First-principles data

| crystal | space group | case | method | formation energy per atom [eV atom⁻¹] | measured |
|---|---|---|---|---|---|
| monoclinic Ta₃TiCu₂O₁₁ | #9 | - | r2SCAN+U | -2.6 | - |
| tetragonal Al₅CoY | #123 | - | r2SCAN | -0.4 | - |
| defect chalcopyrite Al₂HgTe₄ | - | - | r2SCAN+rVV10 | -0.5 | - |
| monoclinic O₂F₂ | #5 | - | PBE0 | 0.1 | - |
| trigonal CdErRbCl₆ | #149 | - | r2SCAN+rVV10 | -2.2 | - |
| semi-Heusler CuMnSb | - | - | r2SCAN | -0.1 | - |
| NaPrCd2S4 | P-3m1 | - | r2SCAN | -1.4 | - |
| monoclinic CrCaKO₄F | #15 | - | r2SCAN | -2.7 | - |
| monoclinic ScCdCuTl₂Te₄ | #12 | - | r2SCAN | -0.7 | - |
| tetragonal Cd₂BF₄As | #122 | - | r2SCAN+rVV10 | -2.1 | - |
| tetragonal WTaNaKO₆ | #123 | - | r2SCAN | -2.6 | - |
| trigonal In₃O₂ | #164 | - | r2SCAN | -1.2 | - |
| trigonal Al₂Ga₄O₉ | #165 | - | HSE06 | -2.3 | - |
| orthorhombic InNi₂As | #59 | - | r2SCAN | -0.3 | - |
| rhombohedral Ga₂CoLi₄ | #166 | no spin | r2SCAN | -0.1 | - |
| IrBeB | Pnma | - | HSE06 | -0.4 | - |
| NaSb3Te2 | P-3m1 | - | r2SCAN | -0.3 | - |
| orthorhombic ReW₂TaS₈ | #38 | - | HSE06+D3 | -0.9 | - |
| orthorhombic Ni₅Te₄ | #25 | - | r2SCAN | -0.2 | - |
| CsRb3(SeH)2I2 | R3m | - | r2SCAN+rVV10 | -1.2 | - |
| monoclinic Hf₄Cr₃Ag₂Si₃O₂₄ | #5 | - | r2SCAN | -2.6 | - |
| BaFe2N2 | Ibam | - | r2SCAN | -0.4 | - |
| monoclinic CdPt₄PdRa₄ | #12 | - | PBEsol | -0.5 | - |
| orthorhombic BeLiP | #62 | - | r2SCAN+rVV10 | -0.6 | - |
| orthorhombic CoFeGd | #74 | - | r2SCAN | -0.1 | - |
| NbC8 | P6/mmm | - | PBEsol | 0.3 | - |
| CuAu-I-type PdMn | - | - | r2SCAN | -0.5 | - |
| rhombohedral FeLaO₃ | - | - | HSE06 | -2.7 | FeLaO3 (Pnma): formation enthalpy = -1374 kJ/mol, or -2.848 eV/atom (298 K) |
| rhombohedral Mn₃Be₂O₈ | #166 | - | r2SCAN+U | -2.1 | - |
| orthorhombic ScLaTe₃ | #62 | - | r2SCAN | -1.7 | - |
| monoclinic RuCoSi₂ | #4 | - | r2SCAN | -0.6 | - |
| orthorhombic Ca₃N₂ | #61 | - | r2SCAN | -0.9 | Ca3N2 (Ia-3): formation enthalpy = -426 kJ/mol (298 K) |